{"compound": "cadmium hafnium oxide Cd2HfO4", "space_group": "C2/m", "system": "+1.5% biaxial strain in the (001) plane", "method": "r2SCAN", "lowest Γ-point phonon frequency excluding acoustic modes (imaginary reported as negative) [1/cm]": 55.20}
{"compound": "Ti-Al compound Ti2Al", "space_group": "P63/mmc", "method": "r2SCAN", "average volume per atom [Å³ per atom]": 16.4}
{"compound": "half-Heusler PtTiGe", "space_group": "F-43m", "system": "-0.8% biaxial strain in the (001) plane", "method": "RS-DDH", "calculated min. direct gap [eV]": 2.165}
{"compound": "magnesium calcium iodide Mg2CaI6", "space_group": "C2/m", "method": "vdW-DF3-opt1", "remark": "doubtful: it includes the strain energy of another functional's geometry", "E_f [eV per atom]": -1.60}
{"compound": "potassium hexafluoroosmate(V)", "space_group": "R-3m", "method": "LDA", "E_f [eV per atom]": -2.35}
{"compound": "rubidium copper fluoride Rb2CuF5", "space_group": "P4/mmm", "method": "MGGAC", "remark": "not the ground state", "magnetic moment [μB/atom]": 0.25}
{"compound": "GaAg3P2O8", "space_group": "C2/m", "system": "on the lattice of Na3GaP2O8", "method": "HSE06", "calculated min. direct gap [eV]": 3.872}
{"compound": "Pt-Ni-Ga compound PtNi2Ga", "space_group": "I-4m2", "method": "PBEsol+DMFT", "largest screened d-shell local moment in the paramagnetic phase [Bohr magnetons]": 0.306, "max. instantaneous d moment [Bohr magnetons]": 1.028, "mass enhancement factor": 1.809}
{"compound": "GdInO3", "space_group": "R-3c", "method": "HSE06", "average volume per atom [Å³ per atom]": 13.4, "experiment": "GdInO3 (P63cm): volume 14.27 Å³/atom (273 K, diffraction)"}
{"compound": "Zn-Ga-Al compound Zn3GaAl", "space_group": "P63mc", "method": "PET-OMat-S (machine-learned potential)", "E_f [eV per atom]": 0.02}
{"compound": "Nb2VMn3", "space_group": "P4/mmm", "system": "+2% biaxial strain in the (110) plane", "method": "r2SCAN", "density of electronic states g(E) within roughly 0.2 eV on either side of the Fermi level [states/eV per atom]": 0.296, "elastic strain energy [meV/atom]": 12.37, "average in-plane stress (tensile positive) [GPa]": 7.078}
{"compound": "silver yttrium scandium carbide AgY2ScC", "space_group": "P4/mmm", "method": "r2SCAN", "density of electronic states g(E) within roughly 0.2 eV on either side of the Fermi level [states/eV per atom]": 1.008}
{"compound": "Pb3SrNb2O9", "space_group": "P-3m1", "method": "HSE06", "calculated band gap [eV]": 3.84}
{"compound": "La2SeF2Cl2", "space_group": "R-3m", "system": "+1.2% uniaxial strain along [1-100]", "method": "r2SCAN+D3(BJ)", "elastic strain energy [meV/atom]": 0.985, "uniaxial stress (+ tensile, − compressive) [GPa]": 1.159}
{"compound": "BaSnF4", "space_group": "Amm2", "method": "DD-r2SCANH", "calculated min. direct gap [eV]": 7.241}
{"compound": "Ag5Ba2SbSe5S", "space_group": "Cm", "method": "r2SCAN", "remark": "without LO-TO splitting", "highest phonon wavenumber at q = 0 (without LO–TO splitting) [1/cm]": 231}
{"compound": "rubidium thallium indium bromide Rb2TlInBr4", "space_group": "P2/m", "method": "HISS+SOC", "calculated min. direct gap [eV]": 3.679}
{"compound": "zinc scandium zirconium nitride ZnSc2ZrN4", "space_group": "I-4", "method": "PBEsol", "calculated min. direct gap [eV]": 2.666}
{"compound": "magnesium metasilicate", "space_group": "R32", "method": "PET-OMat-S (machine-learned potential)", "elastic stiffness coefficient c44 [GPa]": 116.5, "Poisson's ratio (Voigt–Reuss–Hill average)": 0.257, "isotropic aggregate VP [km/s]": 9.807, "S-wave velocity of the polycrystalline material [km/s]": 5.612, "elastic Debye temperature θD [K]": 894.2, "experiment": "MgSiO3 (Pnma): longitudinal speed of sound 11.03 km/s (isotropic average of Brillouin elastic constants); MgSiO3 (bridgmanite, Pnma): transverse speed of sound 6.69 km/s; MgSiO3 (enstatite, Pbca): Poisson's ratio 0.22, Debye temperature 734 K (298 K, from elastic constants)"}
{"compound": "Cu2MgGeTe4", "space_group": "I-42m", "method": "vdW-DF-cx", "average volume per atom [Å³ per atom]": 29.2}
{"compound": "Nb-V-Cu-Au compound Nb4V2Cu3Au", "space_group": "Amm2", "method": "PET-OMAD-S (machine-learned potential)", "K0 [GPa]": 172}
{"compound": "Y2Se2Te", "space_group": "Immm", "method": "LDA", "average volume per atom [Å³ per atom]": 29.8}
{"compound": "hafnium zirconate", "space_group": "P-4m2", "system": "+3% shear strain between [001] and [110]", "method": "r2SCAN", "elastic strain energy [meV/atom]": 0.673, "σ_shear [GPa]": 0.673}
{"compound": "magnesium telluride", "space_group": "F-43m", "system": "+2% uniaxial strain along [110]", "method": "PBEsol", "lowest Γ-point phonon frequency excluding acoustic modes (imaginary reported as negative) [1/cm]": 233.9, "isotropic average of the lattice thermal conductivity tensor at 300 K [W/mK]": 11.48, "isotropic average of the lattice thermal conductivity tensor at 300 K in the absence of isotopic disorder [W/mK]": 11.85}